Calculated properties

Task: estimate the HSE06 result for Ag6ZnGa (P-6m2, #187) (remark: doubtful: it includes the strain energy of another functional's geometry).
Answer: ΔHf 0.0 eV/atom

Q: What does r2SCAN give for Si2SO3 (Cc) (P1 order with 54% unlike pairs)?
A: The ΔHf is -2.4 eV/atom.

Q: What does TM give for Mg2Si (Fm-3m, #225)?
A: The ΔHf is -0.1 eV/atom.
When Mg2Si (Fm-3m) is measured, the formation enthalpy is -67 kJ/mol.

Task: estimate the PBEsol result for KTlZn2P2 (P-3m1, #164).
Answer: ΔHf -0.2 eV/atom